Simulation summary

According to DFT (PBEsol), SnSi3O8 (R3m) has a density ρ of 2.322 g/cm3, an average nearest-neighbor distance of 1.641 angstrom, a unit-cell parameter a of 5.459 angstrom, a unit cell dimension c of 27.51 angstrom and a mean distance between the tin site and the 4 closest atoms of 1.878 angstrom.
According to MACE-MPA-0 (machine-learned potential), YIn2AlN4 (I4/mmm) has a wavenumber of the lowest-lying optical phonon at the Brillouin zone centre (negative if imaginary) of -340.5 cm^-1.
At the DFT (LDA) level, Pb6SSe2Te3 (C2/m) (remark: doubtful: it includes the strain energy of another functional's geometry) shows a ΔH_f of -0.42 eV per atom.
At the DFT (PBEsol) level, rock-salt LaSb (Fm-3m) shows a density of states within about 0.2 eV of the Fermi energy of 0.151 states/eV per atom and a ⟨v_F⟩ of 5.108 10⁵ m/s.
At the rev-vdW-DF2 level, Sn2Sb2O5 (P-3m1) (using the Ge2Sb2O5 cell parameters) shows an average nearest-neighbor distance of 2.336 angstrom and a mean distance between the tin site and the 6 closest atoms of 2.468 angstrom.
According to DFT (PBEsol), Co3Cu4 (R-3m) (+3% (0001) biaxial strain, out-of-plane dimension fixed) has a theoretical energy gap of 0.00 eV.
At the DFT (LDA) level, SiSe2 (Pa-3) shows an atomic volume of 18.7 Å³ per atom. In experiments on SiSe2 (Ibam), the volume is 28.28 Å³/atom (diffraction).
According to DFT (LDA), MnVS3 (C2) (using the MnPS3 cell parameters) has a net spin moment of 0.00 μB/atom.
At the GW (G₀W₀@PBE) level, wurtzite MgTe (P63mc) (-0.75% isotropic strain within the (0001) plane) shows a theoretical minimum direct energy gap of 3.577 eV. As measured, unstrained MgTe (β, wurtzite, P63mc) has a band gap of 3.49 eV (direct).
At the DFT (LDA) level, Al4PN3 (P-43m) shows a G_H of 85.88 GPa, an E_Hill of 219.1 GPa, a stiffness matrix element C11 of 234.2 GPa, a stiffness matrix element C12 of 126.9 GPa, a stiffness matrix element C44 of 117.8 GPa and a polycrystalline Poisson's ratio ν (Hill average) of 0.276.
According to DFT (PBEsol), PbCrSi (C2) has an atomic volume of 18.6 Å³ per atom.
At the DFT (PBE) level, CoAg (P-6m2) (magnetic ordering: ferromagnetic) shows a density of states within about 0.4 eV of the Fermi energy of 1.046 states/eV per atom, a degree of spin polarisation around E_F of -71.27 % and a highest spin magnetic moment among all atomic sites of 1.868 Bohr magnetons.
At the MACE-MPA-0 (machine-learned potential) level, PbSi5C5Sn (Cm) (remark: without LO-TO splitting) shows a maximum zone-center phonon frequency (no LO-TO splitting) of 773 cm^-1.
According to DFT (PBE), LaAl2Ga2 (P-3m1) has a ΔH_f of -0.34 eV per atom.
At the DFT (PBEsol) level, HfZr3Se8 (Amm2) shows a theoretical energy gap of 0.28 eV.
At the DFT (LDA) level, Ba2PbTiO6 (Fm-3m) shows an atomic volume of 13.6 Å³ per atom.
According to AM05, BaSrBi (Imm2) (-1.2% biaxial strain in the (100) plane) has a ΔE vs. the undeformed cell of 2.465 meV atom⁻¹ and a direction-averaged in-plane stress σ_ip (positive for tension) of -0.826 GPa.
According to DFT (PBE), lonsdaleite-type Sn has an atomic volume of 36.8 Å³ per atom. In the lab, Sn (I41/amd) shows a volume of 27.06 Å³/atom (298 K, diffraction).
According to MACE-MPA-0 (machine-learned potential), ZnAl2O4 (I4/mmm) has a wavenumber of the lowest-lying optical phonon at the Brillouin zone centre (negative if imaginary) of -406.1 cm^-1.
According to PBEsol+U, MnSiN2 (Pna21) (magnetic ordering: ferromagnetic) has a highest spin magnetic moment among all atomic sites of 4.529 Bohr magnetons.
According to DFT (PBE), Fe8Zn5B4 (Cmmm) has a unit-cell parameter a of 8.359 angstrom, a unit cell dimension b of 15.40 angstrom and a unit cell dimension c of 2.756 angstrom.
At the PET-OMAD-S (machine-learned potential) level, rock-salt AlSb (Fm-3m) shows an E − E_ZB of 146.9 meV atom⁻¹.
According to r2SCAN+rVV10, Sn4S4Se3Te (Pm) has an atomic volume of 25.6 Å³ per atom.
At the DFT (PBE) level, MnNbO2S2 (Pm) (at 8 GPa) shows a density of states within about 0.2 eV of the Fermi energy of 0.483 states/eV per atom, a degree of spin polarisation around E_F of -4.27 % and a highest spin magnetic moment among all atomic sites of 2.766 Bohr magnetons.
According to PET-OMat-S (machine-learned potential), Ga3NAs2 (P3m1) has an atomic volume of 19.6 Å³ per atom.
At the WC level, RuRhAl2 (Pm) shows a density of states within about 0.4 eV of the Fermi energy of 0.344 states/eV per atom.
According to DFT (PBEsol), NaTlF4 (R-3m) has an atomic volume of 13.6 Å³ per atom.
At the DFT (PBEsol) level, CdMgSSe (P3m1) (remark: without LO-TO splitting) shows a maximum zone-center phonon frequency (no LO-TO splitting) of 331 cm^-1.
According to DFT (PBEsol), a two-dimensional crystal of HfSTe (-0.5% in-plane biaxial strain) has an average nearest-neighbor distance of 2.634 angstrom, a geometric thickness (center to center of the outermost atoms) of 3.228 angstrom, a d_min(S–first shell) of 2.516 angstrom and a distance from S to its farthest first-shell neighbor of 2.516 angstrom.
At the SevenNet-l3i5 (machine-learned potential) level, ScGaSnO5 (P2/m) shows a ΔH_f of -2.31 eV per atom.
At the DFT (r2SCAN) level, HfPd (Cmcm) (on the lattice of HfAl) shows an average nearest-neighbor distance of 2.745 angstrom and a mean distance between the palladium site and the 11 closest atoms of 2.914 angstrom.
According to SevenNet-l3i5 (machine-learned potential), CuSnZn2O4 (C2/m) has a G_H of 28.24 GPa and an E_Hill of 74.27 GPa.